## B1 CdS
HSE06 results
lattice parameter along the a axis: 5.453 angstrom
ρ: 5.917 g cm⁻³
average nearest-neighbor distance: 2.727 angstrom
average nearest-neighbor distance around Cd (CN = 6): 2.727 angstrom
lab value: a = 5.464 Å (powder); CdS (hexagonal, P63mc): density = 4.8 g/cm³

## GeHf [Fm-3m]
r²SCAN results
lattice parameter along the a axis: 5.407 angstrom
ρ: 10.55 g cm⁻³
average nearest-neighbor distance: 2.703 angstrom
average nearest-neighbor distance around Ge (CN = 6): 2.703 angstrom